Crystal, Space group, experiment, Method, Volume per atom [Å³ per atom]
Ti2V8MnBi5, I422, -, PBE, 18.2
YTaO4 (yttrium tantalum oxide), No. 115, YTaO4 (P2/c): volume 12.22 Å³/atom (diffraction), PBEsol, 11.2